First-principles data

With r2SCAN+rVV10, we obtain for Bi4VTe7 (P-3m1) a per-atom electron population of the occupied Bi(6s) states of 2.0, a centre of gravity of the occupied Bi 6s states with respect to the top of the valence band of -11.30 eV, a per-atom electron population of the occupied Bi(6p) states of 2.6, a per-atom electron population of the occupied V(3d) states of 3.8, a centre of gravity of the occupied V 3d states with respect to the top of the valence band of -0.84 eV and a per-atom electron population of the occupied Te(5s) states of 1.9.
With DFT-r2SCAN, we obtain for Ba2Al2Ge3 (C2/m) a Drude plasma energy ħΩ_p of 1.84 eV, an rms Fermi velocity ⟨v_F²⟩^(1/2) of 3.01 ×10⁵ m/s, a figure of merit ρ0λ of 46.9 ×10⁻¹⁶ Ω m², a minimum plasma frequency of 1.05 eV, a maximum plasma frequency of 2.29 eV and an electrical resistivity times electron mean free path (ρ·λ) for transport along the best axis of 31.7 ×10⁻¹⁶ Ω m².
With DFT-r2SCAN, we obtain for Cu6AuIn (P-6m2) a bulk elastic modulus of 143 GPa.
With DFT-r2SCAN, we obtain for Fe5Al3 (Im-3m) an electric field gradient (EFG) Vzz at aluminum nuclei of -1.11 ×10²¹ V/m², an electric field gradient asymmetry η at the aluminum nucleus of 0.00, a magnitude of the Al quadrupole coupling constant of 3.94 MHz and a highest zero-field quadrupole resonance frequency of the Al nuclei of 1.18 MHz.
With r2SCAN+rVV10, we obtain for RbTb2Ag3Te5 (Cmcm) an electron effective mass mn* (density of states) of 0.64 m_e, a conduction band effective density of states Nc at 300 K of 1.3e+19 per cm³, an E_CB2 − E_CB1 of 0.01 eV, a hole effective mass mh* of 0.37 m_e, a hole density-of-states effective mass of 0.50 m_e and a 300 K effective density of valence-band states NV of 8.7e+18 per cm³.
With DFT-r2SCAN, we obtain for V2Rh (C2/m) a ΔHf of -0.30 eV per atom.
Calculations on Ga2SeS (P-3m1) with r2SCAN+rVV10 yield an ab-plane effective electron mass of 0.45 m_e and an electron effective mass along c of 0.80 m_e.
With DFT-r2SCAN, we obtain for MgAg4In (C2/m) a stiffness coefficient c11 of 149 GPa, a stiffness coefficient c12 of 75.8 GPa, a stiffness coefficient c13 of 32.4 GPa, a stiffness coefficient c22 of 115 GPa, a stiffness coefficient c23 of 72.8 GPa and a stiffness coefficient c33 of 152 GPa.
With r2SCAN+rVV10, we obtain for Na2TaNbTe4 (P-6m2) an electron effective mass mn* (density of states) of 1.8 m_e, a conduction band effective density of states Nc at 300 K of 6e+19 per cm³, an E_CB2 − E_CB1 of 0.49 eV, a hole effective mass mh* of 0.51 m_e, a hole density-of-states effective mass of 1.3 m_e and a 300 K effective density of valence-band states NV of 3.9e+19 per cm³.
With DFT-r2SCAN, we obtain for BaZnSn2 (Cmcm) a mean imaginary part of the interband dielectric function from 800 to 2500 nm of 24.
With DFT-r2SCAN, we obtain for Mg4IrPtGe2 (P-6m2) a free-carrier plasma energy without interband screening of 4.42 eV, a lowest bare plasma energy over all polarisations of 0.65 eV, a lowest plasmon energy of 16.80 eV, a solar-weighted absorptance of an optically thick sample of 49 %, a visible transmittance T_vis at a film thickness of 10 nm of 30 % and a width of the energy range where the principal components of Re ε differ in sign of 0.30 eV.
With DFT-r2SCAN, we obtain for Fe2Ni5 (C2/c) a ΔHf of -0.05 eV per atom.
With DFT-r2SCAN, we obtain for Ti4CrPd3 (P4/mmm) an average volume per atom of 15.3 Å^3/atom.
With DFT-r2SCAN, we obtain for V4Sn2CN (P-3m1) an electric field gradient (EFG) Vzz at tin nuclei of -28.7 ×10²¹ V/m², an electric field gradient asymmetry η at the tin nucleus of 0.00, an electric field gradient (EFG) Vzz at carbon nuclei of 0.09 ×10²¹ V/m², an electric field gradient asymmetry η at the carbon nucleus of 0.00, an electric field gradient (EFG) Vzz at nitrogen nuclei of -0.28 ×10²¹ V/m² and an electric field gradient asymmetry η at the nitrogen nucleus of 0.00.
Calculations on Y4C2BiS (P-6m2) with DFT-r2SCAN yield a D(EF) of 0.16 per eV per atom.
With r2SCAN+rVV10, we obtain for C13H16BNO2 (C2/c) a per-atom electron population of the occupied O(2p) states of 4.7, a centre of gravity of the occupied O 2p states with respect to the top of the valence band of -3.29 eV, a per-atom electron population of the occupied N(2p) states of 3.3 and a centre of gravity of the occupied N 2p states with respect to the top of the valence band of -4.41 eV.
Calculations on Ba2AuZn2 (C2/m) with DFT-r2SCAN yield a CIELAB lightness L* of 82, a CIE 1976 a* coordinate of 0.00, a color parameter b* of 12 and a metric chroma C*ab of 12.
As measured, Zn2TiO4 (cubic inverse spinel, Fd-3m) has an optical gap of 3.56 eV (direct Tauc plot, phase assigned within multiphase powder, diffuse reflectance Tauc plot). Calculations on Zn2TiO4 (Imma) with DFT-HSE06 yield a calculated electronic band gap of 3.16 eV.
Calculations on Ir3CuGa4 (I4/mmm) with DFT-r2SCAN yield a mean Bader atomic volume of iridium of 18.5 Å^3, a mean Bader atomic volume of copper of 12.0 Å^3 and a mean Bader atomic volume of gallium of 10.8 Å^3.
With DFT-r2SCAN, we obtain for NiPd6Al (Cmmm) a ρλ along the worst axis of 24.3 ×10⁻¹⁶ Ω m².
With DFT-r2SCAN, we obtain for MnRhZn2 (Fm-3m) a magnetic moment per atom of 0.00 Bohr magnetons per atom.
Calculations on EuGaGe (P6_3/mmc) with DFT-r2SCAN yield a magnetic moment per atom of 0.00 Bohr magnetons per atom.
Calculations on Li2CuCl4 (C2/m) with DFT-r2SCAN yield an electron effective mass mn* (density of states) of 14 m_e, a conduction band effective density of states Nc at 300 K of 1.4e+21 per cm³, a spacing of the two lowest conduction bands in the spin channel of the CBM of 4.16 eV, a hole effective mass mh* of 3.7 m_e, a hole density-of-states effective mass of 4.9 m_e and a 300 K effective density of valence-band states NV of 2.7e+20 per cm³.
Calculations on RbAuBr2Cl (C2/m) with r2SCAN+rVV10 yield a bulk elastic modulus of 20 GPa.
With DFT-r2SCAN, we obtain for ScZrNiSi2 (C2/m) a shear modulus G of 86.6 GPa, a Young's modulus E of 217 GPa, a Poisson coefficient of 0.25, a ρ of 5.22 g/cc, a hydrostatic bulk modulus of 144 GPa and a universal anisotropy of 0.11.
With DFT-r2SCAN, we obtain for ScNi4Ga (Cmmm) a stiffness coefficient c11 of 265 GPa, a stiffness coefficient c12 of 117 GPa, a stiffness coefficient c13 of 106 GPa, a stiffness coefficient c22 of 281 GPa, a stiffness coefficient c23 of 99.8 GPa and a stiffness coefficient c33 of 323 GPa.
With DFT-r2SCAN, we obtain for KPaO2S (P4mm) a basal-plane hole effective mass of 1.2 m_e and a mh* along c of 1.7 m_e.
Calculations on MgCoSi3 (Cmmm) with DFT-r2SCAN yield a magnitude of the Co quadrupole coupling constant of 29.2 MHz and a highest zero-field quadrupole resonance frequency of the Co nuclei of 6.22 MHz.
Calculations on Ra(H2S)(SH)2 (Pmc2_1) with r2SCAN+rVV10 yield a CBM effective mass of 0.55 m_e.
Experiment gives MnCoGe (Pnma) a saturation moment per atom of 1.387 μB (polycrystal, 5 K, SQUID magnetometry). With DFT-r2SCAN, we obtain for MnCoGe (Pnma) a magnetisation μ0M of 1.20 T and a spin polarization of the density of states at the Fermi level of 85 %.
With DFT-r2SCAN, we obtain for Sc2RuGa8 (P4/mmm) a R(450 nm) of 60 %, a R(550 nm) of 61 %, a R(633 nm) of 60 % and a R(650 nm) of 59 %.
With DFT-r2SCAN, we obtain for Sr2Ag5In4 (Fmmm) an Im ε_inter at ħω = 0.5 eV of 55, an Im ε_inter at ħω = 0.75 eV of 64, an Im ε_inter at ħω = 1 eV of 49, an Im ε_inter at ħω = 1.25 eV of 31, an Im ε_inter at ħω = 1.5 eV of 26 and an Im ε_inter at ħω = 2 eV of 17.